Simulation summary

PbAuY2 (P2_1/m) / AM05 / theoretical Eg: 0.00 eV
purple plague (AuAl2) (Fm-3m) / SevenNet-l3i5 (machine-learned potential) / volume per atom: 18.6 A^3/atom [expt.: volume = 18.00 Å³/atom (diffraction)]
ruthenium ditelluride (RuTe2) (Pa-3) / BEEF-vdW / ΔEf: -0.27 eV atom⁻¹ [expt.: formation enthalpy = -0.4184 eV/atom (powder, 298.15 K, Knudsen effusion mass spectrometry at 860-1030 K)]
TaNbS4 (P-3m1), 1 + 1 superlattice / LDA / volume per atom: 17.8 A^3/atom